* 1:2 ordered perovskite barium magnesium tantalate: rev-vdW-DF2 length of lattice vector a 5.785 Å, lattice parameter c 7.109 Å; vs expt.: a = 5.782, c = 7.067 Å (trigonal)
* α-Sr3(PO4)2 (R-3m): PBEsol isotropic shear modulus 47.2 GPa, Young's modulus of a randomly oriented polycrystal 121 GPa, aggregate Poisson's ratio 0.286, c11 153 GPa, c12 64.5 GPa, c13 55.2 GPa
* IrSb3 (Im-3): PBE formation energy per atom -0.32 eV atom⁻¹; vs expt.: formation enthalpy -182 kJ/mol, or -0.4716 eV/atom (powder, high-temperature direct synthesis calorimetry)
* InAlP2 (I-42d): HSE06 V/N 22.9 Å^3/atom
* bismuth zinc oxyborate (Pba2): r²SCANh static εr 19.5; vs expt.: static permittivity 36.8 (orthorhombic, single crystal, 298 K, component eps11, constant stress)
* tetragonal europium vanadate (I41/amd): r²SCANh theoretical minimum vertical gap between the valence and conduction bands 2.28 eV
* tetragonal thallium indium ditelluride (I4/mcm): r²SCAN0 TD 144 K; vs expt.: Debye temperature 148 K (TlSe type)
* Heusler Co2FeGe: HSE06 spin magnetic moment of Co 1.59 μB, spin magnetic moment of Fe 3.31 μB; vs expt.: ordered moment 2.56 μB (for Fe, 5 K, powder neutron diffraction)
* Ba3Ta2Se9 (P21/c): HSE06 length of lattice vector a 7.403 Å, cell length b 12.571 Å, lattice parameter c 17.808 Å, unit-cell angle β 97.33 deg; vs expt.: a = 7.358, b = 12.374, c = 17.593 Å (monoclinic Ba3TM2Se9 type, 273 K, single-crystal XRD, on the paper's own axes)
* NaCl-type yttrium monosulfide: PBE+D3 isotropic shear modulus 47.2 GPa, Young's modulus of a randomly oriented polycrystal 123 GPa, aggregate Poisson's ratio 0.300, c11 259 GPa, c12 23.9 GPa, c13 23.9 GPa; vs expt.: shear modulus 48.9 GPa (from the elastic constants, on a single crystal), Young's modulus 125.5 GPa (single crystal, isotropic average of ultrasonic single-crystal elastic constants), Poisson's ratio 0.284 (single crystal, isotropic average of ultrasonic single-crystal elastic constants), C11 250 GPa, C12 20 GPa
* NaSb (P21/c): rev-vdW-DF2 formation energy per atom -0.34 eV atom⁻¹; vs expt.: formation enthalpy -64 kJ/mol (298 K, thermochemical tables)
* MoSi2-type Hf2Cu: r²SCANh formation energy per atom -0.15 eV atom⁻¹